First-principles data

Calculations on La2AgAuO4 [P2] (2 + 2 superlattice) with SevenNet-0+D3(BJ) (machine-learned potential) yield a K_0 of 98 GPa. Calculations on Zr2TiSnS2Se6 [Cm] (2 + 2 superlattice) with HSE06+D3(BJ) yield an E_form of -1.22 eV/atom. With PBEsol, we obtain for marcasite-type RuN2 a V/N of 8.8 Å^3/atom. With r²SCAN, we obtain for tetragonal GeP a calculated bandgap of 0.00 eV. Experimentally, GeP (C2/m) has a band gap of 0.9 eV. With r²SCAN, we obtain for CrMnAs2 [Pmn21, no. 31] (remark: doubtful: it includes the strain energy of another functional's geometry) an E_form of -0.21 eV/atom. With LDA, we obtain for Ti3Hf [P63/mmc, no. 194] a density of states within about 0.4 eV of the Fermi energy of 1.329 states/eV per atom. Calculations on Ag2ScAlO4 [P2/c, no. 13] (2/2 superlattice) with HSE06 yield a hole effective mass (harmonic mean over directions) of 1.452 m₀. Calculations on CaYSeS [P4/mmm] (1 + 1 superlattice) with LDA yield a density of states within about 0.4 eV of the Fermi energy of 0.313 states/eV per atom. Calculations on CrIrCo [P21/m, no. 11] with MVS yield a density of states within about 0.4 eV of the Fermi energy of 1.011 states/eV per atom. With r²SCAN, we obtain for MoFePt2 [P4/mmm, no. 123] a net magnetic moment μ of 0.88 μ_B/atom. Calculations on SrPdAu4 [P-6m2, no. 187] with r²SCAN yield a V/N of 20.7 Å^3/atom. With r²SCAN, we obtain for MgHfNbC [P2/m, no. 10] (1/1 superlattice) a crystal density of 7.530 g/cc, a mean nearest-neighbor separation of 2.434 angstrom, a unit-cell parameter a of 5.474 angstrom, a b-axis lattice constant of 3.230 angstrom, a cell length c of 7.988 angstrom and a conventional unit-cell parameter β of 106.1 deg. With BEEF-vdW, we obtain for 1T-ZrTe2 [P-3m1, no. 164] an E_form of -0.87 eV/atom. When it is measured, the formation enthalpy is -294.1 kJ/mol (powder, 298.15 K, fluorine combustion calorimetry). Calculations on Co4Ag [R-3m, no. 166] with MACE-MPA-0 (machine-learned potential) yield a V/N of 12.5 Å^3/atom. With r2SCAN+rVV10, we obtain for TiMoS2TeSe [P3m1] (2 + 2 superlattice) a calculated bandgap of 0.00 eV. With PET-OMat-S (machine-learned potential), we obtain for LuHfMnNi2 [Pmmn, no. 59] (2/2 superlattice) a K_0 of 102 GPa. Calculations on WCo4Cu [F-43m, no. 216] with PET-OMat-S (machine-learned potential) yield a Poisson's ratio (Voigt–Reuss–Hill average) of 0.313, a longitudinal sound velocity v_l (polycrystalline) of 5.358 km s⁻¹, a S-wave velocity of the polycrystalline material of 2.798 km s⁻¹ and a θ_D from elastic constants of 412.1 K. Calculations on TiRhCu2Ni2 [P-4m2, no. 115] (2/2 superlattice) with r2SCAN+rVV10 (remark: doubtful: the average over energy may be far from the value at the Fermi level itself, and can even change the other way) yield a density of states within about 0.4 eV of the Fermi energy of 0.825 states/eV per atom. Calculations on Rh2PtAl4 [R-3m, no. 166] with HSE06 yield a V/N of 14.7 Å^3/atom. With PBEsol, we obtain for Hf4ZrTiN2 [Cmmm, no. 65] (2/2 superlattice) a density of states within about 0.4 eV of the Fermi energy of 0.590 states/eV per atom. With MS-B86bl, we obtain for TaTiSi2 [P21/m, no. 11] (4/4 superlattice) a calculated bandgap of 0.00 eV. With HSE06, we obtain for ZrGa2-type TiAl2 a V/N of 15.7 Å^3/atom. Experiment gives it a volume of 16.09 Å³/atom (diffraction). Calculations on FeCo4ZnGa2 [P4/mmm, no. 123] with LDA yield a K_0 of 228 GPa. Calculations on Fe4Al3Si [P4/mmm] with PBEsol yield a unit-cell parameter a of 2.807 angstrom, a cell length c of 11.32 angstrom, a crystal density of 6.190 g/cc, a mean nearest-neighbor separation of 2.421 angstrom and an average nearest-neighbor distance around Fe (CN = 8) of 2.438 angstrom. Calculations on Ta2Rh2Cu2Ni3Pt3 [R3m, no. 160] (1/1 superlattice) with HSE06 yield a calculated bandgap of 0.00 eV. Calculations on BaSrMgZnN [Pmmm, no. 47] (1/1 superlattice) with PET-MAD-S 1.6 (machine-learned potential) yield a K_0 of 41 GPa. Calculations on A15 Cr3Ge with WC yield a density of states within about 0.4 eV of the Fermi energy of 0.771 states/eV per atom. With SevenNet-0 (machine-learned potential), we obtain for B1 CaO a V/N of 14.2 Å^3/atom. When it is measured, the volume is 13.97 Å³/atom (293 K, diffraction). Calculations on Cu5Pt5InPb [Pmmm, no. 47] (1/1 superlattice) with PBEsol yield a calculated bandgap of 0.00 eV. With PET-OMat-S (machine-learned potential), we obtain for UNiP2 [P4/nmm, no. 129] an E_form of -0.82 eV/atom. With HSE06+BSE, we obtain for AlSb [P42/mnm] a 50th-percentile optical transition energy of 3.496 eV. With PBEsol+DMFT, we obtain for TaNbV4 [F-43m, no. 216] a calculated bandgap of 0.00 eV.